Calculated properties

AlB2N3 (space group P63mc), at 4 GPa | r2SCAN meta-GGA | unit-cell parameter a 2.735 angstrom | unit-cell parameter c 13.54 angstrom | D_calc 3.430 g/cm3 | average distance from each atom to its closest neighbor 1.592 angstrom | minimum first-shell distance around Al 1.755 angstrom | d_max from Al to its first coordination shell 1.874 angstrom
Ca1 Mg3 (space group #139) | r2SCAN meta-GGA | phonon resistivity ρph perpendicular to c at T = 300 K 9.813 micro-ohm cm | phonon-limited electrical resistivity ρc at 300 K 13.46 micro-ohm cm | electron-phonon coupling parameter 0.320 | mean free path le of conduction electrons at 300 K 11.69 nm
Ru3 Si1 Sn2 (space group #65) | r²SCAN+rVV10 | volume 15.1 Å³/atom
epsilon-W2C | DFT (PBEsol) | volume 12.3 Å³/atom
As2 O8 Sr1 Zr1 (space group #12) | BLYP | conduction-band effective mass 0.86 mₑ
scheelite-type CaMoO4 (space group #88), ε_[110] = -1.5%, uniaxial | MGGAC | calculated band-gap energy 4.11 eV; vs lab value: unstrained CaMoO4 (I41/a): band gap 4.76 eV (single crystal, optical absorption edge)
N2 O1 Ti2 (space group #36) | DFT (PBEsol) (remark: doubtful) | hole conductivity effective mass (directional harmonic mean) 1.922 mₑ
Mg2Zn3S4Te (space group R3m) | r2SCAN meta-GGA | softest optical mode frequency at q = 0 (negative if unstable) 30.39 cm⁻¹ | directionally averaged lattice thermal conductivity κL at 300 K 7.058 W/(m·K) | 300 K lattice thermal conductivity (LTC) transverse to the c axis 8.859 W/(m·K) | orientation-averaged phonon thermal conductivity at 300 K for isotopically pure material 7.311 W/(m·K)